At the DFT-PBEsol level, tetragonal Y-In-Ga compound Y2InGa [P4/mmm, No. 123] shows a formation energy of -0.6 eV atom⁻¹. According to r2SCAN+rVV10, monoclinic Mo2NbTe6 (molybdenum niobium telluride) [C2/m, No. 12] has a calculated bandgap of 0.0 eV. According to DFT (r2SCAN), tetragonal Y-Pd-Al compound YPd5Al2 [I4/mmm, No. 139] has a lattice parameter a of 4.113 angstrom, a unit cell dimension c of 14.88 angstrom, a D_calc of 8.906 g/cm³, an avg. NN distance r_NN of 2.644 angstrom, a shortest center-to-vertex distance in the Al coordination polyhedron of 2.555 angstrom and a longest center-to-vertex distance in the Al coordination polyhedron of 2.910 angstrom. In experiments on it, a = 4.121, c = 14.822 Å (tetragonal ZrNi2Al5-type, powder, X-ray diffraction). According to DFT-PBEsol, monoclinic Ti-Co-Al compound Ti4CoAl3 [Cm, No. 8] ((001)-plane biaxial strain: +0.5%) has a volume of 15 A^3/atom.